| Compound | Symmetry | System | Theory | Remark | Result | lab value |
|---|---|---|---|---|---|---|
| CuFe2Ni4Pt | P2/m, #10 | 2/2 SL | EAM (force field) | - | volume 11.5 Å³ per atom | - |
| Mn2Pt3Ni3 | Pmmm | - | WC | - | net magnetic moment 1.10 μB per atom | - |
| Br6CsRbSn2 | P4/mmm, #123 | 1/1 SL | PET-OMAD-S (machine-learned potential) | - | volume 38.0 Å³ per atom | - |
| InGaAl2P4 | Pm | 1 + 1 superlattice | DFT-PBE | - | theoretical band gap 1.37 eV | - |
| CsInCl3 | Fm-3m | - | SCAN | - | hole mass (harmonic mean over directions) 0.711 m_e | - |
| AlAsGaP | P-4m2, #115 | 4/4 SL | DFT-PBEsol | - | density 3.912 g/cm³; mean distance to the nearest neighbour 2.394 Å; lattice constant a 3.935 Å; lattice constant c 22.21 Å; mean distance from Al to its 4 nearest neighbours 2.412 Å; mean distance from Ga to its 4 nearest neighbours 2.405 Å | - |
| cubic perovskite AgF3Mg | - | - | DFT (LDA) | doubtful | hole mass (harmonic mean over directions) 2.895 m_e | - |
| AsGePZn | I212121, #24 | 1/1 SL | mBJ | - | hole mass (harmonic mean over directions) 0.224 m_e | - |
| Hg2Zn2Se2TeS | P3m1 | 1 + 1 superlattice | DFT-r2SCAN | - | density 6.649 g/cm³; mean distance to the nearest neighbour 2.509 Å; lattice constant a 4.189 Å; lattice constant c 13.96 Å; mean distance from Te to its 4 nearest neighbours 2.740 Å; mean distance from S to its 4 nearest neighbours 2.516 Å | - |
| TaNb5N6 | P-62m | - | rSCAN | doubtful: it includes the strain energy of another functional's geometry | formation energy -1.36 eV per atom | - |
| GeSe4Sn | I-4, #82 | - | DFT-PBE | - | lattice constant a 6.191 Å; lattice constant c 10.03 Å; density 4.383 g/cm³; mean distance to the nearest neighbour 2.426 Å; mean distance from Ge to its 4 nearest neighbours 2.394 Å | - |
| AlGaInP3 | Pc, #7 | 2/2 SL | MACE-MPA-0 (machine-learned potential) | - | shear modulus (Hill average) 38.47 GPa; Young's modulus (Hill average) 99.72 GPa | - |
| CdMgO4Zn2 | P4/mmm, #123 | 1/1 SL | DFT (LDA) | - | volume 10.3 Å³ per atom | - |
| ZrIn | Pnma | - | DFT-PBEsol | - | theoretical band gap 0.00 eV | - |
| Ge3Se2SnTe2 | R3m, #160 | 2/2 SL | DFT-PBEsol | - | volume 25.2 Å³ per atom | - |
| hcp Ir | P63/mmc | - | DFT-PBE | - | volume 14.5 Å³ per atom | Ir (Fm-3m): volume 14.15 Å³/atom (diffraction) |
| Al2AsB2N2P | P3m1, #156 | 3/3 SL | DFT-PBEsol | - | theoretical band gap 0.25 eV | - |
| Fe2CoNi | P4/mmm | - | DFT-PBEsol | - | theoretical band gap 0.00 eV | - |
| MgZnS2 | P3m1 | - | DFT-PBE | - | mean electron effective mass 0.21 electron masses | - |
| CdPb3S4 | R-3m, #166 | - | DFT-PBE | - | formation energy -0.57 eV per atom | - |
| SiO2 | Fd-3m | - | DFT-r2SCAN | doubtful | hole mass (harmonic mean over directions) 1.542 m_e | - |
| HfSe2 (hafnium diselenide) | - | 2D form, 2L, parallel orientation, Se eclipsing Se | DFT (LDA) | - | electron affinity 5.34 eV | - |
| SrNaInHg | P4/mmm | 2 + 2 superlattice | PET-OMat-S (machine-learned potential) | - | shear modulus (Hill average) 7.30 GPa; Young's modulus (Hill average) 19.72 GPa; Poisson's ratio (Hill average) 0.351; longitudinal speed of sound in a polycrystal 2.328 km/s; transverse speed of sound in a polycrystal 1.115 km/s; elastic Debye temperature 120.0 K | - |
| AsNbPTa | Imm2, #44 | - | DFT-PBEsol | - | volume 16.3 Å³ per atom | - |
| ZrN (zirconium mononitride) | P63/mmc, #194 | - | DFT-PBEsol | - | density of states within about 0.4 eV of the Fermi level 0.262 states/eV per atom | - |
| FeB-type titanium monosilicide | - | - | DFT-r2SCAN | - | lattice constant a 6.510 Å; lattice constant b 3.633 Å; lattice constant c 4.992 Å; density 4.273 g/cm³; mean distance to the nearest neighbour 2.477 Å; mean distance from Ti to its 7 nearest neighbours 2.620 Å | a = 6.55, b = 3.64, c = 4.99 Å (published cell of synthetic TiSi, on the paper's own axes), density 4.24 g/cm³ (orthorhombic) |
| CdHfPdZn | Pmmm, #47 | - | rSCAN | doubtful: the average over energy may be far from the value at the Fermi level itself, and can even change the other way | density of states within about 0.4 eV of the Fermi level 0.538 states/eV per atom | - |
| Ruddlesden–Popper Li2O7SrTa2 | I4/mmm, #139 | - | AM05 | - | volume 11.9 Å³ per atom | volume 11.83 Å³/atom (diffraction) |
| P2PbSn | P2/c, #13 | 2/2 SL | MACE-MPA-0 (machine-learned potential) | - | volume 26.8 Å³ per atom | - |
| alpha-GeTe | R3m | - | DFT-r2SCAN | - | theoretical band gap 0.58 eV | optical gap 0.5 eV |
| PbSSeSn | R3m, #160 | - | DFT-r2SCAN | - | volume 26.8 Å³ per atom | - |
| GeNi2Si | Pmm2, #25 | - | PET-OMat-S (machine-learned potential) | - | formation energy -0.30 eV per atom | - |